First-principles data

NaBiS2 [No. 141] / r²SCAN+rVV10 / volume: 23 Å³/atom
Tl2BaI4 [No. 139] / r²SCAN, of the electrons alone / birefringence: 0.007 / refractive index: 2.313
SrCuSb [No. 194] / r²SCAN+rVV10 / formation energy: -0.8 eV/atom
Na3PO4 [No. 62] / r²SCAN+rVV10 / density: 2.52 g/cm³ / energy above competing phases: 24 meV/atom / cohesive energy: 4.67 eV/atom [experiment: Na3PO4 (P-421c): cohesive energy = 3550.7 kJ/mol (298 K)]
BeHI [No. 33] / r2SCAN / formation energy: -0.3 eV/atom
petedunnite (CaZnSi2O6) [No. 15] / r2SCAN / volume: 11 Å³/atom [experiment: volume = 11.18 Å³/atom (diffraction)]
BaHfCl6 [No. 148] / r2SCAN / magnetic moment: 0.0 μB/atom
Zr2Ag2Tl [No. 139] / r2SCAN / density: 9.83 g/cm³ / energy above competing phases: 64 meV/atom / cohesive energy: 3.90 eV/atom / states at Fermi level: 0.67 per eV per atom
Pd2OCl2 [No. 141] / r²SCAN+rVV10 / density: 5.08 g/cm³ / energy above competing phases: 40 meV/atom / cohesive energy: 3.50 eV/atom
Mg3TiN3F [No. 160], temperature: 300 / r2SCAN / share of the heat-carrying phonons' scattering that is by four-phonon collisions at 300 K by the Boltzmann equation in r2SCAN: 7 % / free path beyond which half of the heat is carried at 300 K by the Boltzmann equation in r2SCAN: 31.9 nm
trigonal Ge2Sb2Te5, start: r²SCAN / G0W0@r²SCAN / least direct gap by G0W0 from r2SCAN: 0.63 eV / excess of the least direct gap over the band gap by G0W0 from r2SCAN: 0.02 eV [experiment: optical gap = 0.5 eV (hexagonal)]
CaMn5As4 [C2/m] / HSE06 / calculated band gap: 0.7 eV